In experiments on Fe (Fm-3m), the volume is 11.58 Å³/atom (diffraction). r2SCAN gives fcc Fe (remark: doubtful) a volume of 12.1 Å3/atom.

HSE06 predicts that trigonal ZrSn2SSe5 (P3m1, #156) has a calculated minimum direct band gap of 1.524 eV.

PBE+D3(BJ) predicts that orthorhombic Nb2WMoSe8 (Imm2, #44) has a volume of 20.4 Å3/atom.

vdW-DF-cx gives trigonal Bi2Te (P-3m1, #164) (remark: doubtful) an electronic DOS in a window of about ±0.4 eV centered on the Fermi energy of 0.519 states/eV per atom.

RPBE gives stannite Cu2FeSnS4 (ε_[110] = +3%, uniaxial) a net magnetic moment μ of 0.49 μB/atom.

PBEsol predicts that trigonal Ta2RuN3 (P3, #143) has a formation energy per atom of -0.75 eV per atom.

Experiment gives BaCd2As2 (P-3m1) a band gap of 0.73 eV (powder, photoluminescence). PBEsol predicts that CaAl2Si2-type BaCd2As2 (P-3m1) has a calculated minimum direct band gap of 0.293 eV.

As measured, HgCr2S4 (Fd-3m) has a saturation moment per atom of 0.764 μB (spinel). LDA predicts that spinel HgCr2S4 has a net magnetic moment μ of 0.85 μB/atom.

LDA gives trigonal InScMn2O6 (P-3m1, #164) ((0001) plane strained biaxially by -1.2%) an electronic DOS in a window of about ±0.2 eV centered on the Fermi energy of 0.142 states/eV per atom, a spin polarization P close to the Fermi level of -12.09 % and a maximum local spin moment of 3.580 μ_B.

PBE predicts that CuCr2S4 (C2/m) (remark: not the ground state) has a formation energy per atom of -0.52 eV per atom.

r2SCAN gives a sheet of SnTiS2Se2 (on the lattice of SnGeS2Se2) an electronic DOS in a window of about ±0.2 eV centered on the Fermi energy of 0.192 states/eV per atom.

PBE gives rhombohedral CdZn3S4 (R3m, #160) an average electron effective mass of 0.15 m₀.

LAK gives hexagonal W3Mn3Pt2 (P-6m2, #187) ((11-20) plane strained biaxially by -3%) an electronic DOS in a window of about ±0.2 eV centered on the Fermi energy of 0.727 states/eV per atom.

Experimentally, SiC (β, cubic, F-43m) has a formation enthalpy of -65.3 kJ/mol (298 K). revPBE predicts that 21R-SiC (R3m) (remark: doubtful: it includes the strain energy of another functional's geometry) has a formation energy per atom of -0.26 eV per atom.

PBE predicts that orthorhombic SmTiFe11C (Imm2, #44) has a volume of 12.7 Å3/atom.

PET-MAD-S 1.6 (machine-learned potential) gives monoclinic Pt4GeSi3 (Pm, #6) a volume of 15.5 Å3/atom.